DFT results

Compound  Symmetry  Case  Functional  Result  expt.
NaTl2LuF6  Fm-3m  -  r2SCAN  net magnetic moment μ 0.0 μB/atom  -
InNbO4  Pnc2  -  r2SCAN  mean atomic volume 12 Å3/atom  InNbO4 (P2/c): volume 11.96 Å³/atom (diffraction)
Li3ScCu2Ge2  I-42d  -  PBE  mean atomic volume 14 Å3/atom  -
Ba3CdTiN4  P4/nmm  no spin  r2SCAN  enthalpy of formation -0.9 eV atom⁻¹  -